## SbNbO4 (space group Cmmm)
PBEsol results
cell volume per atom: 13.3 Å³/atom
measured: SbNbO4 (Pna21): volume = 13.47 Å³/atom (diffraction)

## PtAgCuAl (space group Pmmm)
r2SCAN results
cell volume per atom: 14.4 Å³/atom

## InLiSe (space group P4/mmm)
PBEsol results
lattice parameter along the a axis: 3.681 Å
cell parameter along the c axis: 5.420 Å
calculated density: 4.540 g/cm^3
average nearest-neighbor distance ⟨dNN⟩: 2.638 Å

## Ti2Nb3VN6 (space group P3m1)
SevenNet-l3i5 (machine-learned potential) results
lowest zone-centre optic mode frequency (negative when imaginary): 72.03 cm^-1

## Sb3InSe2Te4, freestanding sheet, ΔL/L0 = +1.5% along the in-plane direction orthogonal to a shortest lattice vector, other dimensions clamped
PBE results
remark: doubtful
E_vac − E_CBM: 4.49 eV

## CdZnSSe (space group P-6m2), cell parameters taken from GeZnSSe
rev-vdW-DF2 results
average nearest-neighbor distance ⟨dNN⟩: 2.359 Å
mean Cd-site bond distance (CN = 3): 2.399 Å

## Ti2WN3 (space group Immm)
PBEsol results
calculated density: 9.358 g/cm^3
average nearest-neighbor distance ⟨dNN⟩: 2.100 Å
lattice parameter along the a axis: 2.970 Å
lattice parameter b: 4.233 Å
cell parameter along the c axis: 9.079 Å
mean W-site bond distance (CN = 6): 2.146 Å

## PdNi2 (space group P-3m1)
r2SCAN results
density of states N(E) averaged over approximately EF ± 0.2 eV: 1.240 states/eV per atom
average vF: 3.015 10⁵ m/s
degree of spin polarisation around EF: -75.49 %
maximum atom-resolved spin moment: 0.850 μ_B

## Cs2Sn2Cl3Br3 (space group Pmm2)
optB88-vdW results
hole conductivity effective mass (directional harmonic mean): 0.126 mₑ

## ordered Ge0.125Si0.875 (space group P-43m), biaxial ε∥ = -1.2%, (001) plane
GFN1-xTB (tight binding) results
calculated E_gap: 0.18 eV

## 2-MnP4
PET-OMat-S (machine-learned potential) results
cell volume per atom: 14.5 Å³/atom
measured: volume = 14.61 Å³/atom (diffraction)

## PdNi3 (space group Fm-3m)
PBE results
net magnetic moment μ: 0.54 μ_B/atom
measured: Ni0.75Pd0.25 (alloy, Fm-3m): saturation moment per atom = 0.59 μB

## ordered AlAs0.75Sb0.25 (space group R3m), under 8 GPa pressure
SevenNet-0 (machine-learned potential) results
lowest zone-centre optic mode frequency (negative when imaginary): 42.32 cm^-1

## Sc3In2N5 (space group R-3m), -3.6% uniaxial strain along [0001], other dimensions held
PET-OMat-S+D3(BJ) (machine-learned potential) results
E(ε) − E(0): 17.00 meV per atom
uniaxial stress (tension positive): -13.22 GPa

## CoPd3GeSi3 (space group Pm)
LAK results
density of states N(E) averaged over approximately EF ± 0.2 eV: 0.289 states/eV per atom

## La2OSe2 (space group P21/c), +1.6% biaxial strain in the (001) plane, other dimensions held
PBEsol results
E(ε) − E(0): 6.036 meV per atom
⟨σ∥⟩ (tension positive): 2.531 GPa

## SrEuSn3 (space group Pnna)
PBE+U results
maximum atom-resolved spin moment: 6.750 μ_B

## Ge3C (space group P3m1)
LDA+SOC results
density of states N(E) averaged over approximately EF ± 0.2 eV: 0.189 states/eV per atom
average vF: 4.357 10⁵ m/s

## CaPbSn2O6 (space group Amm2), at 2 GPa
SevenNet-l3i5 (machine-learned potential) results
cell volume per atom: 13.5 Å³/atom

## SiTeO4 (space group Cmmm)
PBE results
cell volume per atom: 11.2 Å³/atom

## B2 PdTi (space group Pm-3m)
PBEsol results
remark: without LO-TO splitting
ω_max(Γ): 175 cm^-1

## Cs (space group Im-3m)
optB88-vdW results
calculated E_gap: 0.00 eV
measured: band gap = 0 eV (bcc, a metal, no gap)

## Ga2Al3P2As3 (space group Imm2), biaxial ε∥ = -3%, (100) plane
PET-OMAD-S+D3(BJ) (machine-learned potential) results
cell volume per atom: 20.4 Å³/atom

## TaW3S7Te (space group Cm)
r²SCAN+rVV10 results
calculated E_gap: 0.00 eV